1. CuGaSi2 (No. 164): r²SCAN V/N 17.4 Å^3/atom
2. CuAl2SiTe6 (No. 82): r2SCAN+rVV10 V/N 29.6 Å^3/atom
3. YSc3O6 (P21/m): r²SCAN V/N 11.5 Å^3/atom
4. Mg4In14Sb17 (No. 8): r²SCAN V/N 34.3 Å^3/atom
5. Zr3Fe2CoO (Fd-3m): r²SCAN V/N 14.8 Å^3/atom
6. Bi2PoTe2 (C2/m): r2SCAN+rVV10 V/N 35.5 Å^3/atom
7. Ga4O3 (No. 14): r²SCAN V/N 15.4 Å^3/atom
8. HfOsB2 (No. 62): r²SCAN V/N 11.4 Å^3/atom
9. KNbSe2 (No. 160): r2SCAN+rVV10 V/N 22.6 Å^3/atom [measured: KNbSe2 (P63/mmc): volume 22.34 Å³/atom (diffraction)]
10. Tb2FeNiSi2 (Pmn21): r²SCAN V/N 17.5 Å^3/atom
11. Na3TbHfO5 (No. 15): r²SCAN V/N 12.9 Å^3/atom
12. Ga2Mo3O12 (I-42d): r2SCAN+U V/N 51.4 Å^3/atom
13. YCo5 (No. 74): r²SCAN V/N 13.8 Å^3/atom [measured: YCo5 (P6/mmm): volume 13.88 Å³/atom (diffraction)]
14. Cu2IrO4 (No. 10): r²SCAN V/N 10.9 Å^3/atom
15. Y2Mg3P4 (No. 166): r2SCAN+rVV10 V/N 21.0 Å^3/atom
16. LaSc3InN5 (No. 147): r²SCAN V/N 13.7 Å^3/atom
17. Tl2MoO6 (No. 88): r²SCAN V/N 12.8 Å^3/atom
18. Al2TeS5 (P1): r2SCAN+rVV10 V/N 24.3 Å^3/atom
19. MnZrSe3 (No. 11): r2SCAN+rVV10 V/N 23.2 Å^3/atom
20. Na2GaBO4 (No. 2): r²SCAN V/N 10.3 Å^3/atom
21. NiCrO3 (No. 2): r2SCAN+U V/N 9.6 Å^3/atom
22. silver indium sulfide (No. 160): r²SCAN V/N 21.9 Å^3/atom [measured: AgInS2 (R-3m): volume 19.76 Å³/atom (diffraction)]
23. SrFeF5 (No. 15): r²SCAN V/N 16.0 Å^3/atom [measured: SrFeF5 (P21/c): volume 13.46 Å³/atom (diffraction)]
24. ordered TlSbSe0.5S1.5 (No. 2): vdW-DF-cx V/N 26.7 Å^3/atom